## magnesium cadmium zinc oxide (Mg₂CdZnO₄) [Pm, No. 6]
MACE-MPA-0 (machine-learned potential) results
shear modulus (Hill average): 33.69 GPa
Young's modulus (Hill average): 91.02 GPa
Poisson's ratio (Hill average): 0.351
longitudinal speed of sound in a polycrystal: 5.688 km/s
transverse speed of sound in a polycrystal: 2.728 km/s
elastic Debye temperature: 385.3 K

## delafossite CuInO2 [R-3m]
optB88-vdW results
remark: without LO-TO splitting
top optical phonon: 622 cm⁻¹
measured: highest zone-centre phonon = 678 cm⁻¹ (3-layer polytype, powder, Raman)

## gold indium chromium telluride (AuInCr₄Te₈) [F4̄3m, No. 216]
r2SCAN results
density of states within about 0.4 eV of the Fermi level: 0.155 states/eV per atom
spin polarisation near the Fermi level: 44.63 %
largest spin moment on one atom: 3.076 μB

## indium aluminum gallium sulfide (In₂AlGaS₆) [Cm, No. 8]
PBEsol results
calculated band gap: 1.07 eV